Simulation summary

We ran r²SCAN+D3(BJ) on Sn2S2SeTe (P3m1, no. 156) (+1% [1-100] uniaxial strain) and found that its lowest optical phonon at the zone centre (negative if imaginary) is 22.94 cm⁻¹.
We ran HLE16 on chalcopyrite ZnGeP2 (I-42d) and found that its mean electronic relative permittivity is 9.016 and its long-wavelength refractive index (mean over directions) is 3.003. In the lab, it shows an electronic permittivity of 10.07 (chalcopyrite) and a refractive index of 3.14 (at 2300 nm).
When AuIn3P2Te2 (P-4m2, no. 115) is calculated with PBEsol (remark: without LO-TO splitting), the highest zone-center phonon frequency is 296 cm-1.
We ran HSE06 on SrYRu2Si2 (P4mm, no. 99) and found that its volume is 21.7 Å³/atom.
We ran HISS on PtAl (P4/nmm, no. 129) (remark: doubtful: it includes the strain energy of another functional's geometry) and found that its energy relative to the P213 structure is 132.6 meV/atom.
We ran rVV10 on Sn2STe (Pmn2_1, no. 31) (in the Ge2STe lattice) and found that its theoretical band gap is 0.00 eV.
When A15 V3Ir (under +0.75% shear between [001] and [110]) is calculated with PET-OMat-S (machine-learned potential), the energy relative to the unstrained cell is 0.217 meV/atom and the shear stress is 0.708 GPa.
When W4MoAl (P4/mmm, no. 123) is calculated with HSE06, the elastic constant C33 is 429.5 GPa, the elastic constant C44 is 103.4 GPa, the Poisson's ratio (Hill average) is 0.330, the longitudinal speed of sound in a polycrystal is 5.244 km/s, the transverse speed of sound in a polycrystal is 2.641 km/s and the elastic Debye temperature is 353.5 K.
We ran HSE06 on zinc-blende GaP (F-43m) and found that its theoretical band gap is 2.35 eV. Experiment gives it a band gap of 2.26 eV (300 K).
When antiperovskite Sr3SnO (Pm-3m, no. 221) (+0.8% [001] uniaxial strain) is calculated with AM05, the theoretical band gap is 0.00 eV.
We ran PBEsol on Ti3NiCu8 (P-3m1, no. 164) and found that its formation energy is 0.00 eV/atom.
When Ni2SiO4 (Fd-3m, no. 227) ((111) biaxial strain, ε∥ = +3%, ε⊥ = 0) is calculated with HSE06, the lowest optical phonon at the zone centre (negative if imaginary) is 143.9 cm⁻¹.
We ran mBEEF on Hg2Ge2P3Sb (C2) and found that its volume is 24.4 Å³/atom.
When Li2CdGeS3Se (Cm) is calculated with PBEsol, the formation energy is -0.83 eV/atom.
We ran PBEsol on Li3NbO4 (I4/mmm, no. 139) ((110)-plane biaxial strain: +0.75%) and found that its volume is 9.0 Å³/atom. Measurements on unstrained Li3NbO4 (C2/m) find a volume of 9.39 Å³/atom (20 K, diffraction).
We ran r2SCAN on VFeCoGa (F-43m, no. 216) ((001) biaxial strain, ε∥ = +1.6%, ε⊥ = 0) (remark: doubtful; without LO-TO splitting) and found that its highest zone-center phonon frequency is 245 cm-1.